Th3Si2 (P4/mbm)
functional: revPBE
a-axis lattice constant: 7.874 Å
lattice parameter c: 4.179 Å
lab value: a = 7.841, c = 4.166 Å (tetragonal)

potassium (K) (Im-3m)
functional: revPBE+D3
a-axis lattice constant: 5.213 Å
lab value: a = 5.247 Å (bcc)

CdI2-type titanium dichloride (P-3m1)
functional: BEEF-vdW
a-axis lattice constant: 3.632 Å
lattice parameter c: 6.219 Å
lab value: a = 3.561, c = 5.875 Å

wulfenite (lead molybdate)
functional: LDA
a-axis lattice constant: 5.371 Å
lattice parameter c: 11.711 Å
lab value: a = 5.435, c = 12.11 Å (wulfenite)

platinum diselenide (PtSe2) (P-3m1)
functional: PBE0
remark: it relaxed far from the starting structure
a-axis lattice constant: 3.694 Å
lattice parameter c: 6.632 Å
lab value: a = 3.728, c = 5.081 Å (1T)

cadmium thiogallate (CdGa2S4)
functional: HSE06+D3
a-axis lattice constant: 5.505 Å
lattice parameter c: 10.085 Å
lab value: a = 5.577, c = 10.08 Å (thiogallate)

orthorhombic PtSi (Pnma)
functional: r²SCAN+D3
a-axis lattice constant: 5.583 Å
b-axis lattice constant: 3.591 Å
lattice parameter c: 5.924 Å
lab value: a = 5.595, b = 3.603, c = 5.932 Å (diffraction, on the paper's own axes)

Cd4As2I3 (Pa-3)
functional: PBE0
a-axis lattice constant: 13.172 Å
lab value: a = 12.993 Å (single crystal, X-ray diffraction)